Computed values

## Cd1 O6 Sn1 Ti2 (R3, #146), vanadium substituting for Sn, 1/4 substitution
DFT (PBE) results
remark: doubtful: it includes the strain energy of another functional's geometry
ΔE_sub: -1.19 eV

## ScSb3Se2Te4, neutral Sb vacancy (site 3 of 3) in a sheet, 20-atom cell
revPBE results
remark: doubtful: the cell, or its vacuum, may be too small for this result
net magnetic moment of the simulation cell (spin only): 1 μ_B
maximum site-projected spin moment: 0.480 μ_B

## Ti3Sb (Pm-3n)
r2SCAN meta-GGA results
density of states within about 0.4 eV of the Fermi energy: 1.412 states/eV per atom

## bismuth sulfide iodide (BiSI) (Pnma, #62), (010) surface, 4.2 Å thick
DFT (PBE) results
electron affinity (EA): 4.44 eV
measured: BiSI (Pnma): electron affinity = 4.3 eV (film, nanostructure, UPS ionisation energy minus optical gap)

## ordered Ta1.5Nb1.5W (Pmmm, #47)
DFT (PBEsol) results
density of states within about 0.4 eV of the Fermi energy: 1.067 states/eV per atom
mixing enthalpy with respect to Pmmm Ta3W5 and Pmmm Ta3Nb5: 12.21 meV per atom

## ordered PtSe0.25S1.75 (P3m1, #156), isolated sheet, 2L
revTPSS results
remark: doubtful
electron affinity (EA): 4.86 eV

## Cd3 S1 Se2 (Cm, #8), neutral S vacancy defect (site 1 of 2), 36 atoms per supercell
r2SCAN meta-GGA results
computed largest gap near EF: 1.708 eV
computed energy separation between the highest filled and lowest empty states: 1.708 eV

## As2 C2 Te1 (P-3m1, #164)
PBE+D3(BJ) results
formation energy per atom: 0.81 eV atom⁻¹

## Cu2 Li3 O4 (C2/m, #12), neutral N in an interstitial position, 27 atoms per supercell
DFT (PBEsol) results
maximum displacement of a host atom from its unrelaxed position: 0.779 Å

## ordered PbSe0.6Te0.4 (C2/m, #12), (100) surface, 12.7 Å thick
DFT (PBEsol) results
electron affinity (EA): 3.92 eV

## Al3 As2 P1 (Imm2, #44), Ge substituting for As, 1/10 substitution
DFT (PBE) results
ΔE_sub: 1.98 eV

## NaYbS2 (R-3m), (11-20) surface, 5.8 Å film
r2SCAN meta-GGA results
remark: 4f levels left out
ionization energy: 4.80 eV

## Al2 As1 In1 P2 (Imm2, #44), (100) surface, 6.0 Å thick
DFT (PBEsol) results
electron affinity (EA): 4.97 eV

## ordered In0.5Ga0.5N (P3m1, #156), neutral N vacancy defect (next to 3 Ga and 1 In), 36 atoms per supercell
DFT-LDA results
computed largest gap near EF: 1.077 eV
computed energy separation between the highest filled and lowest empty states: 0.000 eV
measured: In0.5Ga0.5N (alloy, wurtzite, P63mc): band gap = 1.75 eV (film, 295 K, optical absorption)

## Hf1 N2 W1 (P-6m2, #187), (11-20) surface, 5.8 Å thick
DFT (PBEsol) results
computed band gap: 0.00 eV

## Al2 Ga1 P3 (P3m1, #156), (11-20) surface, 7.8 Å thick
MS2 results
remark: doubtful: it includes the strain energy of another functional's geometry
surface energy per unit area: 0.99 J/m²